Computed values

Formula, Space group, Case, Functional, Remark, Volume [Å³/atom], lab value
KHF2, R-3m, -, DFT (r2SCAN), -, 17.0, KHF2 (I4/mcm): volume 13.68 Å³/atom (diffraction)
SiC (silicon carbide), "Cmmm, #65", -0.8% biaxial strain in the (001) plane, PBEsol+D3(BJ), -, 14.1, "unstrained SiC (51-layer polytype, R3m): volume 10.34 Å³/atom (diffraction)"
ZrNbGe2Sb2, "P4mm, #99", -, rev-vdW-DF2, -, 20.1, -
wurtzite-derived Mg2PN3, -, +1% biaxial strain in the (100) plane, DFT (PBEsol), -, 11.0, unstrained Mg2PN3 (Cmc21): volume 10.87 Å³/atom (diffraction)
HfZr2N2, Immm, -, hybrid DFT (HSE06), -, 14.3, -
intermetallic Ta5Cr, "C2/m, #12", +2% uniaxial strain along [001], HSEsol, -, 16.8, -
copper silicide (Cu7Si), "Fm-3m, #225", -0.5% uniaxial strain along [110], DFT (PBEsol), -, 11.4, -
Cd2Mg2S3Se, "Pmm2, #25", -, CHGNet 0.3.0+D3(BJ) (machine-learned potential), -, 24.5, -
Sn2Pb3Se2Te3, "R3m, #160", -1.6% uniaxial strain along [1-100], DFT (r2SCAN), -, 31.4, -
intermetallic Mg2TiCd, "P4/mmm, #123", -, MACE-MPA-0 (machine-learned potential), not the ground state, 20.0, -
Al3P2As, I-4m2, +1% biaxial strain in the (001) plane, PET-OMat-S (machine-learned potential), -, 21.9, -
Mn4Al3Ge, P4/mmm, -, DFT (PBEsol), -, 12.3, -
Mg3Al, Fmmm, -, DFT (LDA), -, 20.5, -
Ge2TiNbO6, "R3, #146", -, r2SCAN+rVV10, -, 14.1, -
zirconium vanadium boride (ZrVB4), "P6/mmm, #191", -, OFR2, -, 9.0, -
Ti4AuSiN2, "P-6m2, #187", -, HSE12s+SOC, -, 12.5, -
B2ClBr5, Pm, at 4 GPa, vdW-DF, -, 25.7, -
potassium lanthanum titanium oxide (KLaTi2O6), "P4/mmm, #123", -, SevenNet-0 (machine-learned potential), -, 12.2, -
Rb2SICl3Br2, "Fmm2, #42", -, DFT (LDA), -, 28.2, -
CaAu3Si, I4mm, -, mBEEF, -, 19.9, -
cesium rubidium oxide (CsRb3O4), "C2, #5", -, DFT (PBEsol), -, 22.5, -
tin platinum selenide (SnPt2Se6), "P-3m1, #164", +0.5% biaxial strain in the (0001) plane, HSE06+D3(BJ), -, 21.1, -
cesium sodium lanthanum oxide (CsNaLa2O4), "P-6m2, #187", -, DFT (r2SCAN), -, 18.8, -
Sr4SSe3, "P4/mmm, #123", -, DFT (LDA), -, 28.0, -
vacancy-ordered double perovskite cesium chloroplatinate, "Fm-3m, #225", at 4 GPa, DFT (PBEsol), -, 24.4, Cs2PtCl6 (Fm-3m) at ambient pressure: volume 29.35 Å³/atom (diffraction)
intermetallic BaMgGa3, "I-4m2, #119", -, HISS, -, 23.6, -
thallium cadmium zinc fluoride (Tl2CdZnF6), "P4/mmm, #123", at 6 GPa, DFT (LDA), -, 13.8, -
intermetallic Zn2GaAl, "C2/m, #12", at 8 GPa, MACE-MPA-0 (machine-learned potential), -, 14.9, -
Cd2Hg2S3Se, "Amm2, #38", -, DFT (r2SCAN), -, 26.5, -
cesium lithium antimonide (CsLi2Sb), "Amm2, #38", -, DFT (r2SCAN), -, 33.0, -
Hg2Zn4S3Se3, "P3m1, #156", +2% uniaxial strain along [0001], DFT (r2SCAN), -, 23.4, -
indium gallium aluminum antimonide (In2GaAlSb4), "R3m, #160", -, hybrid DFT (HSE06), -, 32.0, -